DFT results

| Formula | Space group | expt. | Functional | Calculated energy band gap [eV] |
|---|---|---|---|---|
| LaVO4 (lanthanum orthovanadate) | P3_121 | LaVO4 (P21/c): optical gap 3.4 eV (roughly, from a Tauc plot that assumes an indirect gap, at room temperature, by diffuse reflectance, on a polycrystal) | r²SCAN | 3.86 |